Computed values

PBE+D3(BJ) run on Sn2S3Se [Pmn21] finished: lattice constant a = 3.712 Å, lattice constant b = 6.419 Å, lattice constant c = 11.75 Å, density = 4.895 g/cm³, mean distance to the nearest neighbour = 2.607 Å, mean spacing of the layers = 5.875 Å
r2SCAN run on rock-salt SnSb finished: lattice constant a = 6.138 Å; vs measured: a = 6.13 Å (NaCl type)
r2SCAN run on Ge2Si [Pm], Ga substituting for Ge (site 7 of 8), 1 in 16 finished: lattice constant a = 5.584 Å, lattice constant b = 3.947 Å, lattice constant c = 11.87 Å, mean distance from the doped site to its 4 nearest neighbours = 2.408 Å, change in volume per atom = 0.247 %
PBE run on TaNbC2 [P-6m2] finished: lattice constant a = 3.712 Å, lattice constant c = 4.426 Å
PBEsol run on TiS [P6̄m2] finished: lattice constant a = 3.223 Å, lattice constant c = 3.188 Å, density = 4.628 g/cm³, mean distance to the nearest neighbour = 2.450 Å, shortest distance between two atoms = 2.450 Å; vs measured: a = 3.287, c = 3.21 Å (powder); TiS (rhombohedral, high temperature form): density 4.5 g/cm³
PBE run on Co₂NiSi₆ [P3̄m1], In substituting for Si (In_{Si}) (next to 1 Co and 3 Ni), 4.17% In doping finished: lattice constant a = 3.829 Å, lattice constant c = 9.373 Å, mean distance from the doped site to its 4 nearest neighbours = 2.485 Å, change in volume per atom = 2.296 %
r2SCAN run on TiSn₃S₄Se₄ [Cm], F substituting for S (F_{S}) (site 2 of 3), 1 in every 8 substituted finished: lattice constant a = 12.56 Å, lattice constant b = 7.620 Å, lattice constant c = 7.430 Å, mean distance from the doped site to its 3 nearest neighbours = 2.446 Å, change in volume per atom = -0.280 %
PBE run on Sn₃N₄ [P31c], S substituting for N (S_{N}) (site 2 of 4), 1 in every 16 substituted finished: lattice constant a = 9.412 Å, lattice constant c = 6.653 Å, mean distance from the doped site to its 3 nearest neighbours = 2.494 Å, change in volume per atom = 4.673 %
PBEsol run on Nb₃AsP₂ [Cm] finished: lattice constant a = 11.86 Å, lattice constant b = 3.356 Å, lattice constant c = 10.09 Å, density = 7.162 g/cm³, mean distance to the nearest neighbour = 2.528 Å, β of the conventional cell = 106.4 °
PBE run on MnFe₂O₄ [I4₁/amd] finished: lattice constant a = 5.980 Å, lattice constant c = 8.430 Å
PBE run on W₆MoN₇ [Cm] finished: lattice constant a = 7.628 Å, lattice constant b = 2.867 Å, lattice constant c = 13.21 Å
PBEsol run on TaNb₂CN₂ [Imm2] finished: lattice constant a = 3.102 Å, lattice constant b = 4.380 Å, lattice constant c = 9.471 Å, density = 10.50 g/cm³, mean distance to the nearest neighbour = 2.165 Å, shortest distance between two atoms = 2.131 Å
PBEsol run on InGaAl₂O₆ [R3], Si substituting for Ga (Si_{Ga}), 1 in every 4 substituted finished: lattice constant a = 5.023 Å, lattice constant c = 13.45 Å, mean distance from the doped site to its 6 nearest neighbours = 1.824 Å, change in volume per atom = -0.273 %
PBE run on Mg₃Au, slab cut parallel to the (0001) plane, slab thickness of about 8 Å finished: lattice constant a = 4.712 Å, mean distance to the nearest neighbour = 2.779 Å, height between the outermost atoms = 6.908 Å
PBE run on Ga₆P₅As [Cm], Si substituting for Ga (Si_{Ga}) (site 5 of 6), 1 in every 18 substituted finished: lattice constant a = 13.19 Å, lattice constant b = 3.902 Å, lattice constant c = 11.07 Å, mean distance from the doped site to its 4 nearest neighbours = 2.388 Å, change in volume per atom = -0.654 %
PBE+D3(BJ) run on Sn₂PtS₄Se₂ [P3m1], As substituting for Se (As_{Se}) (next to 3 Pt), 1 in every 8 substituted finished: lattice constant a = 3.718 Å, lattice constant c = 16.14 Å, mean distance from the doped site to its 3 nearest neighbours = 2.479 Å, change in volume per atom = -1.223 %